Simulation summary

formula, symmetry, case, functional, remark, result, experimental value
Co4Pt, Immm, -, WC, -, magnetization M 1.4 μ_B/atom, -
TiNbNi2Zn2, P-3m1, at 10 GPa, PET-OMAD-S (machine-learned potential), -, lowest Γ-point phonon frequency excluding acoustic modes (imaginary reported as negative) 94.18 cm⁻¹, -
rhombohedral MoGeO₂, "R-3m, No. 166", under uniaxial strain of -2% in the [11-20] direction, HSE06, doubtful, electronic DOS in a window of about ±0.2 eV centered on the Fermi energy 0.279 states/eV per atom, -
NiAs-type BaO, P63/mmc, started as P63/mmc, rigid-ion Morse (force field), -, relative energy (rocksalt phase = 0) 68.76 meV per atom, -
orthorhombic YRhPt, "Imma, No. 74", -, HSE12s, -, electronic DOS in a window of about ±0.2 eV centered on the Fermi energy 0.716 states/eV per atom, -
rhombohedral LiAlO₂, "R-3m, No. 166", -, HSE06, -, calculated bandgap 5.7 eV, -
tetragonal VNi₆Bi, "P4/mmm, No. 123", -2% (001) biaxial strain, LDA, -, strain energy 8.233 meV per atom; average in-plane stress (tensile positive) -6.009 GPa, -
BaSeBr, Immm, -4.5% uniaxial strain along [010], r2SCAN, -, strain energy 5.735 meV per atom; uniaxial stress σ (positive in tension) -1.137 GPa, -
orthorhombic Ni₉Fe₂Sn, "Immm, No. 71", -, PBEsol, -, average nearest-neighbor distance around Fe (CN = 12) 2.479 Å, -
tetragonal LiGaS₂, "I-42d, No. 122", in the LiInS₂ lattice, HISS, -, calculated bandgap 4.1 eV, "LiGaS2 (Pna21): optical gap = 4.02 eV (at 80 K, from a Tauc plot of absorption, on a single crystal)"
HfMgAl2, P4/mmm, -, r2SCAN, -, "bulk resistivity × MFP, basal plane 16.23 10⁻¹⁶ Ω m²; ρλ figure of merit for c-axis transport 14.97 10⁻¹⁶ Ω m²", -
TiHf2Ga, P4/mmm, -, PBEsol, -, electronic DOS in a window of about ±0.2 eV centered on the Fermi energy 0.802 states/eV per atom; Hill-averaged shear modulus G_H 65.90 GPa; Hill-averaged Young's modulus 167.1 GPa; single-crystal elastic constant C11 179.0 GPa; single-crystal elastic constant C12 86.64 GPa; single-crystal elastic constant C13 91.88 GPa, -
moganite (SiO₂), -, "+1.5% (010) biaxial strain, out-of-plane dimension fixed", PBEsol, -, lowest Γ-point phonon frequency excluding acoustic modes (imaginary reported as negative) 52.41 cm⁻¹; direction-averaged optical dielectric constant 2.424; long-wavelength index of refraction (isotropic average) 1.557, "unstrained SiO2 (amorphous): electronic permittivity = 2.13; unstrained SiO2 (quartz, P3121): refractive index = 1.5418 (at 656.3 nm, 293 K)"
orthorhombic Zr₅In, "Cmmm, No. 65", -, HSE06, "doubtful: the average over energy may be far from the value at the Fermi level itself, and can even change the other way", electronic DOS in a window of about ±0.2 eV centered on the Fermi energy 0.943 states/eV per atom, -
Cs2TlIrCl6, Fm-3m, -, r2SCAN, without LO-TO splitting, maximum zone-center phonon frequency (no LO-TO splitting) 329 cm⁻¹, -
NaAlP2Se3S3, P1, -, HSE06+D3, -, calculated bandgap 3.2 eV, -
SrZnInGa2, Imm2, -, HSE06, -, lowest Γ-point phonon frequency excluding acoustic modes (imaginary reported as negative) 71.01 cm⁻¹, -
orthorhombic ScNiCu, "Cmcm, No. 63", -, N12, -, atomic volume 14 A^3/atom, -
monoclinic CaCuF₄, "P2₁/c, No. 14", -, r2SCAN, -, atomic volume 14 A^3/atom, CaCuF4 (I4/mcm): volume = 12.43 Å³/atom (diffraction)
Sc3As2S, P-3m1, +2.4% biaxial strain in the (0001) plane, LDA, -, atomic volume 19 A^3/atom, -
cubic ScAgZn₂, "Fm-3m, No. 225", -, r²SCAN-L, doubtful: it includes the strain energy of another functional's geometry, formation enthalpy -0.2 eV/atom, -
triclinic Au₂HgGeTeSSe₂, "P1, No. 1", in the Ag₂HgGeTeSSe₂ lattice, r2SCAN, doubtful: this method may have relaxed the cell to another structure than the given one, calculated smallest direct gap 0.942 eV, -
trigonal TlGa₄AlP₆, "P3m1, No. 156", -, r2SCAN, -, atomic volume 21 A^3/atom, -
β-Ga₂O₃, -, -1.5% (001) biaxial strain, r2SCAN, without LO-TO splitting, maximum zone-center phonon frequency (no LO-TO splitting) 769 cm⁻¹, "unstrained Ga2O3 (β, C2/m): highest zone-centre phonon = 766.7 cm⁻¹ (298 K, Ag(10), highest Raman-active mode)"